Q: What does DFT (PBEsol) give for a (11-20) slab of rhombohedral ordered Sn0.25Si0.25Ge0.5 (R3m) (4.1 Å layer with hydrogen surface passivation)?
A: The conduction band minimum below the vacuum level is 3.1 eV.

Q: What does DFT-LDA give for the point defect In_Cd (next to 3 S and 1 Te) in trigonal ordered CdS0.5Te0.5 (P3m1) (ε_biaxial = +3%, strain plane (0001) in the ordered-cell basis, doping level 1/18)?
A: The calculated widest band gap in the vicinity of the Fermi level is 0.307 eV and the calculated HOMO-LUMO gap is 0.000 eV.

Q: What does DFT (PBEsol) give for the neutral point defect V_N (next to 3 Al and 1 In) in trigonal ordered In0.5Al0.5N (P3m1) (36-atom simulation cell)?
A: The mean outward displacement of first-shell atoms from the defect site is 0.088 Å and the largest displacement of a host atom is 0.327 Å.

Task: estimate the r2SCAN meta-GGA result for the point defect P_C (next to 3 Mo and 3 W) in hexagonal C3MoW2 (P-6m2) (dopant: P, 8.33%).
Answer: length of lattice vector a 2.946 Å, lattice constant c 8.605 Å, ⟨dNN⟩ (dopant site, 6-fold coordination) 2.310 Å and lattice volume change on a per-atom basis 3.312 %

Task: estimate the optB88-vdW result for the neutral point defect Se_S (site 1 of 4) in trigonal S2SeSn2Te (P3m1) (36-atom cell, chemical potentials of the pure elements).
Answer: formation energy E_f 0.2 eV

Task: estimate the DFT (PBE) result for tetragonal SZn (P4_2/mnm).
Answer: calculated Eg (direct) 2.291 eV
When SZn (zincblende, F-43m) is measured, the band gap is 3.7 eV (300 K).

Q: What does DFT (PBEsol) give for the point defect Au_Ru in trigonal CoNiRu (P3m1) (dopant: Au, 11.1%)?
A: The DOS within ~0.4 eV of EF is 1.442 states/eV per atom, the DOS spin polarization near EF is -24.65 %, the net spin magnetization integrated over the cell is 20.05 μ_B and the highest spin magnetic moment among all atomic sites is 1.649 μ_B.

Task: estimate the DFT (PBE) result for the (10-10) surface of Re2N (P63/mmc) (9.9 Å film).
Answer: surface energy 2.7 J/m²

Task: estimate the PET-MAD-S 1.6 (machine-learned potential) result for a neutral In vacancy in AuInGa (F-43m) (24-atom cell, from the pure elements).
Answer: formation energy E_f 1.1 eV

Task: estimate the MACE-MPA-0 (machine-learned potential) result for the neutral point defect V_O (next to 2 Al) in tetragonal AlCaLaO4 (I4mm) (35-atom cell, chemical potentials of the pure elements).
Answer: formation energy E_f 6.5 eV

Q: What does rev-vdW-DF2 give for monoclinic Mo3PtSSe4Te3 (Pm)?
A: The average volume per atom is 23 Å3/atom.

Task: estimate the r2SCAN+D3(BJ) result for Cl substituting for O (next to 4 Ti) in Hf3Ti3N4O6 (Amm2) (8.33% Cl).
Answer: calculated widest band gap in the vicinity of the Fermi level 1.875 eV and calculated HOMO-LUMO gap 0.329 eV

Task: estimate the DFT (PBE) result for Mg6SeSTe4 (C2/m) (remark: doubtful).
Answer: me* 0.24 m₀

Task: estimate the PBE+D3(BJ) result for a nanosheet of monoclinic Ga3Ge4Te4Tl (Cm) (thickness of 2 layers).
Answer: mean distance to the closest neighbouring atom 2.548 Å, separation of the outermost nuclei along the surface normal 20.31 Å and mean layer spacing 11.69 Å

Task: estimate the DFT (PBE) result for tetragonal GaLiO2 (P4_12_12).
Answer: average volume per atom 12 Å3/atom
When GaLiO2 (Pna21) is measured, the volume is 10.75 Å³/atom (diffraction).

Task: estimate the DFT (PBE) result for the (010) surface of NiSb2 (Pnnm) (9.5 Å film).
Answer: DOS within ~0.2 eV of EF 0.548 states/eV per atom